DFT results

## SrCa2SSe2 (Immm), -3.6% biaxial strain in the (001) plane, other dimensions held
DFT-HSE06 results
calculated band-gap energy: 2.72 eV

## Zn3MgSe2Te2 (P3m1)
GW (G0W0 from r2SCAN) results
calculated band-gap energy: 2.02 eV

## Cd4ZnSTe4 (R3m)
r2SCAN0 results
calculated band-gap energy: 2.08 eV

## Cd2InTlF4Cl2 (I4mm)
DD-r2SCANH results
calculated band-gap energy: 3.68 eV

## antiperovskite PbSr3O, -1% (110) biaxial strain
r2SCAN+rVV10 results
calculated band-gap energy: 0.00 eV

## GeHf2SiSb2 (P-4m2), cell parameters taken from GeNb2SiSb2
DFT-HSE06 results
calculated band-gap energy: 0.00 eV

## MgCd2S2Te (P3m1)
DFT-PBEsol results
remark: doubtful: the gap is so narrow that the bands may be crossed or inverted
calculated band-gap energy: 0.13 eV

## W3MoSO7 (Pm)
HSE06+D3(BJ) results
calculated band-gap energy: 1.22 eV

## CsHHfF6 (P1)
WC results
calculated band-gap energy: 7.25 eV

## PtCoCaO6 (P312), cell parameters taken from CaIrPtO6
PBEsol+SOC results
calculated band-gap energy: 0.00 eV

## NiLaO3 (Imma), +0.75% shear deformation between [010] and [001]
optB88-vdW results
calculated band-gap energy: 0.00 eV
observed: unstrained NiLaO3 (phase not stated): band gap 0 eV (metallic, no gap)

## Mg5SrP4 (P-3m1)
B3PW91 results
calculated band-gap energy: 2.33 eV

## Pt3BaB2 (P6/mmm)
DFT-HSE06 results
calculated band-gap energy: 0.00 eV

## NiPd5Ag2 (P2/m), on the lattice of Pd5PtAg2
DFT-PBEsol results
calculated band-gap energy: 0.00 eV

## Al3PAsSb (C2221), at 3 GPa
DFT-PBEsol results
calculated band-gap energy: 1.07 eV

## HfCaNa2Te4 (P2/m), 2 GPa
revM11 results
calculated band-gap energy: 5.15 eV

## CaBi2O4 (R-3m)
DFT-r2SCAN results
calculated band-gap energy: 2.60 eV

## Cd3Se2S (Cmc2_1)
DFT (LDA) results
calculated band-gap energy: 0.49 eV

## Mo3TiB4 (Pmm2), cell parameters taken from TiNb3B4
HSEsol+SOC results
calculated band-gap energy: 0.00 eV

## Sr4O2SBr2 (C2/m)
GW (G0W0 from HSE06) results
calculated band-gap energy: 4.25 eV

## γ-CuBr (F-43m)
r2SCANh results
calculated band-gap energy: 1.71 eV
observed: band gap 3.08 eV

## Ag2HgGeSe4 (I-4)
HISS results
calculated band-gap energy: 1.29 eV

## chalcopyrite magnesium silicon phosphide
DFT-HSE06 results
calculated band-gap energy: 2.00 eV
observed: band gap 2.34 eV (chalcopyrite, UV-vis-NIR transmittance)

## HgZn3S4 (P-43m)
PBEsol+D3(BJ) results
calculated band-gap energy: 1.34 eV